Calculated properties

[PET-OMat-S (machine-learned potential)] SnMg4Te5 (space group Imm2): V/N = 36.7 A^3/atom
[DFT-HSE06] V7Ta (space group I4/mmm), at 8 gigapascals: V/N = 13.2 A^3/atom
[r2SCAN+rVV10] W2RuPd2Si4 (space group P3m1): V/N = 16.3 A^3/atom
[PET-OMAD-S (machine-learned potential)] LaAuGa6 (space group P4/mmm), -1.5% biaxial strain in the (001) plane: V/N = 19.2 A^3/atom
[SevenNet-l3i5 (machine-learned potential)] Ba2SO (space group Cc): V/N = 29.8 A^3/atom
[MACE-MPA-0 (machine-learned potential)] L12 Al3Ti: V/N = 15.5 A^3/atom
[rVV10] V2O5 (space group P-1): V/N = 13.2 A^3/atom; vs measured: V2O5 (Pmmn): volume 12.91 Å³/atom (diffraction)
[DFT-r2SCAN] PbCs2Te2 (space group Ibam), ε_biax = +2.4% in the (001) plane: V/N = 53.3 A^3/atom
[TPSSh] Ca2Sr2Sb2S (space group I4/mmm): V/N = 33.2 A^3/atom
[SG4] RuNbLiSi (space group F-43m): V/N = 13.4 A^3/atom
[DFT-PBEsol] Cu4AgPt3 (space group Pmm2), -3% axial strain in the [010] direction: V/N = 13.5 A^3/atom
[DFT-PBEsol] BiAgSrBa (space group F-43m): V/N = 33.2 A^3/atom